At the r²SCANh level, rhombohedral lanthanum gallate in R-3c, No. 167 shows a calculated least direct gap of 5.58 eV, a density of 7.28 g/cm³ and an energy above competing phases of -18 meV/atom. Experiment gives LaGaO3 (orthorhombic perovskite, Pnma) a band gap of 4.4 eV. Experiment gives LaGaO3 (perovskite, Pnma) a density of 7.208 g/cm³ (from unit-cell volume).

According to HSE06, sodium palladium carbide (Na2PdC2) in P-3m1, No. 164 has a calculated band gap of 1.5 eV. In experiments on it, the smallest direct gap is 2.09 eV (powder, diffuse reflectance).

According to r²SCAN, calcite-type AlBO3 in R-3c has a volume of 8 Å³/atom. Measurements on it find a volume of 7.91 Å³/atom (diffraction).

At the r²SCAN level, intermetallic Sc3Mg4Al in Im-3m, No. 229 shows a redness a* less yellowness b* of 1.1.